Calculated properties

crystal & space group & case & method & mean atomic volume [Å3/atom] & lab value \\
\hline
Al$_4$SbAs$_3$ & P$\bar{4}$3m, No. 215 & +0.75% isotropic strain within the (001) plane & GFN1-xTB (tight binding) & 22.7 & - \\
wurtzite AlSb & - & -1% isotropic strain within the (11$\bar{2}$0) plane & GGA-PBEsol & 28.9 & unstrained AlSb (F-43m): volume 28.86 Å³/atom (diffraction) \\